| formula | space group | case | observed | theory | result |
|---|---|---|---|---|---|
| ε-SnCu3 | Pmmn, #59 | biaxially strained by -1.2% in the (010) plane | - | DFT (r2SCAN) | DOS near E_F (about ±0.2 eV) 0.248 states/eV per atom; energy relative to the unstrained structure 1.989 meV atom⁻¹; mean in-plane stress (negative in compression) -1.929 GPa |
| rhombohedral CdS (cadmium sulfide) | R3m, #160 | - | CdS (F-43m): volume 24.81 Å³/atom (diffraction) | DFT (r2SCAN) | cell volume per atom 25.4 Å³ per atom |
| LuO2 | C2/m | - | - | MS0 | calculated electronic band gap 4.57 eV |
| triclinic CsRb2GaF6 (cesium rubidium gallium fluoride) | P-1, #2 | - | - | WC | calculated electronic band gap 5.81 eV |